Calculated properties

Tl [P63/mmc], (11-20) surface, 6.9 Å film
functional: WC
remark: doubtful: it includes the strain energy of another functional's geometry
E_surf: 0.41 J m-2
experiment: Tl (phase not stated): mean surface energy = 0.56 J/m² (553 K)

alpha-SrSi2(001) surface, 6.6 Å thin film
functional: PET-OMAD-S (machine-learned potential)
E_surf: 0.83 J m-2

CuNiSeS [P3m1, No. 156]
functional: PBEsol
ΔE_f: -0.20 eV atom⁻¹

TlBiSeTe [R3m], (11-20) surface, 4.4 Å film
functional: PBEsol
E_vac − E_VBM: 4.79 eV

MnS [R-3m, No. 166], neutral hydrogen at an interstitial site, supercell size: 28 atoms, chemical potential limit: Mn-rich
functional: PBEsol
defect formation energy: 1.35 eV

CrCo3S4Br4, sheet
functional: HSE03
magnetic moment: 0.25 Bohr magnetons per atom

LiZnN(110) surface [F-43m, No. 216], 10.3 Å thin film
functional: PBEsol
mean nearest-neighbor separation: 2.046 Å
separation of the film's two opposite outermost atomic planes: 9.348 Å
shortest interatomic distance d_min: 1.981 Å

zinc-blende BP [F-43m], (110) surface, 16.0 Å film
functional: r2SCAN+D3(BJ)
remark: doubtful: it includes the strain energy of another functional's geometry
E_surf: 2.37 J m-2

MgGeTi2O6 [R3, No. 146], neutral oxygen vacancy (3-fold site), 40 atoms/cell
functional: PBE
mean outward NN displacement Δr around the defect: 0.128 Å
maximum host-atom displacement: 0.481 Å

B4P3N [Pm-3m, No. 221]
functional: PBE
calculated density: 3.419 g/cm^3
mean nearest-neighbor separation: 2.089 Å
a-axis lattice constant: 4.178 Å
avg. distance from P to its 6 NNs: 2.089 Å
avg. distance from N to its 6 NNs: 2.089 Å

CaMg3H8 [Immm, No. 71], neutral magnesium vacancy (site 2 of 2), 24 atoms per supercell, pure elements as reference
functional: PBEsol
defect formation energy: 3.08 eV

B2 HfRu(110) surface, 9.1 Å thin film
functional: PBE
remark: doubtful: it includes the strain energy of another functional's geometry
E_surf: 2.33 J m-2

pyrite-type PtP2(001) surface [Pa-3, No. 205], 5.7 Å thin film
functional: RPBE
CBM depth below vacuum: 4.75 eV

4H-SiC, phosphorus at the carbon position (site 2 of 2), 1/16 substitution
functional: GFN1-xTB (tight binding)
calculated maximum bandgap in the neighbourhood of the Fermi energy: 1.101 eV
calculated highest occupied to lowest unoccupied eigenvalue gap: 0.000 eV
experiment: undoped SiC (4H polytype, P63mc): band gap = 3.26 eV

Ge3Sb2Se6 [R3m, No. 160], silicon at the antimony position (site 2 of 2), Si doping level: 25%
functional: rVV10
a-axis lattice constant: 3.987 Å
unit-cell edge length c: 61.35 Å
mean dopant–neighbour distance over the 6 closest atoms: 2.775 Å
relative variation of the volume per atom: -3.126 %

ordered W0.5Mo0.5(100) surface [Cmmm, No. 65], 6.3 Å thin film
functional: EAM (force field)
E_surf: 2.77 J m-2

ordered GeTe0.25Se0.75, sheet
functional: LDA
E_vac − E_VBM: 4.32 eV

InGa3Se4 [P3m1], P substituting for Se (site 4 of 4), 1 in 16
functional: LDA
remark: doubtful
net μ_spin per cell: 0.000 μ_B
largest atomic spin magnetic moment: 0.000 μ_B

Si5C3 [P-43m, No. 215]
functional: PBE
highest Γ-point phonon frequency of the simulation cell: 674.6 cm⁻¹

In2Ga2S3Se [Pm, No. 6]
functional: PBEsol
average volume per atom: 21.8 Å3/atom

HfMoCo2Si2 [Pmn21]
functional: r2SCAN
remark: doubtful: it includes the strain energy of another functional's geometry
ΔE_f: -0.65 eV atom⁻¹

TaC, (11-20) film, approximately 8 Å thick, with Nb on the outermost Ta sites
functional: PBEsol
remark: doubtful
electronic density of states near the Fermi level (within about 0.2 eV): 0.380 states/eV per atom

TiPdSi2 [Pmn21], (100) surface, 3.9 Å film
functional: PET-OMat-S (machine-learned potential)
E_surf: 1.22 J m-2

marcasite-type RuSb2, silver at the ruthenium position, 1/8 substitution
functional: PBEsol
remark: doubtful: it includes the strain energy of another functional's geometry
energy of substitution: 1.25 eV

ordered Sn0.25Si0.75O2 [Immm, No. 71], bismuth at the tin position, 1/4 substitution
functional: r2SCAN+D3(BJ)
energy of substitution: 5.13 eV

rutile-type SiO2(100) surface, 4.2 Å thin film
functional: BKS (force field)
E_surf: 2.90 J m-2
experiment: SiO2 (phase not stated): mean surface energy = 0.3 J/m²

InP, (110) film, with a thickness of about 8 Å
functional: LDA
E_vac − E_VBM: 5.41 eV

ordered Si0.5Ge0.5 [P-6m2, No. 187]
functional: HSE06@PBE
calculated minimum direct band gap: 1.083 eV

TiTaC(11-20) surface [P3m1, No. 156], 7.6 Å thin film
functional: PBEsol
E_surf: 3.26 J m-2

MgCd4Se3Te2(11-20) surface [R3m, No. 160], 4.4 Å thin film
functional: PBEsol
E_surf: 0.27 J m-2

In5GaTe5Se, sheet
functional: HSE06@PBE
remark: doubtful
E_vac − E_VBM: 5.82 eV

Mg5ZnO6(010) surface [Cmmm, No. 65], 12.7 Å thin film
functional: rigid-ion Morse (force field)
E_surf: 1.10 J m-2